Calculated properties

Cu₂GaBS₄ [I4̄] / r²SCAN / one-dimensional rms displacement of Cu atoms at 0 K: 0.050 Å / one-dimensional rms displacement of Ga atoms at 0 K: 0.041 Å / one-dimensional rms displacement of B atoms at 0 K: 0.058 Å / one-dimensional rms displacement of S atoms at 0 K: 0.046 Å
PdCrGeO₆ [P4₂nm] / r2SCAN and PBEsol+U (remark: signs depend on the cell's orientation) / piezoelectric strain tensor component d15: -0.6 pC/N / piezoelectric strain tensor component d31: -0.4 pC/N / piezoelectric strain tensor component d33: 0.6 pC/N
PtTe [R3̄m] / r²SCAN / λep: 0.42 / share of the total EPC constant due to the three lowest-frequency phonon branches: 56 % / SC transition temperature (Tc): 0.22 K / anisotropic superconducting transition temperature: 0.24 K / superconducting transition temperature from the McMillan formula: 0.27 K / critical temperature Tc estimated with the Allen–Dynes equation: 0.27 K; vs observed: superconducting temperature = 0.57 K (by resistivity, susceptibility and heat capacity, on single crystals)
MgSn(BO3)2 [R-3], holes / r2SCAN + spin-orbit coupling / S (300 K, doping 1e+18 cm⁻³): 815 uV/K / S (300 K, doping 1e+19 cm⁻³): 616 uV/K / S (300 K, doping 1e+20 cm⁻³): 419 uV/K / S (300 K, doping 1e+21 cm⁻³): 226 uV/K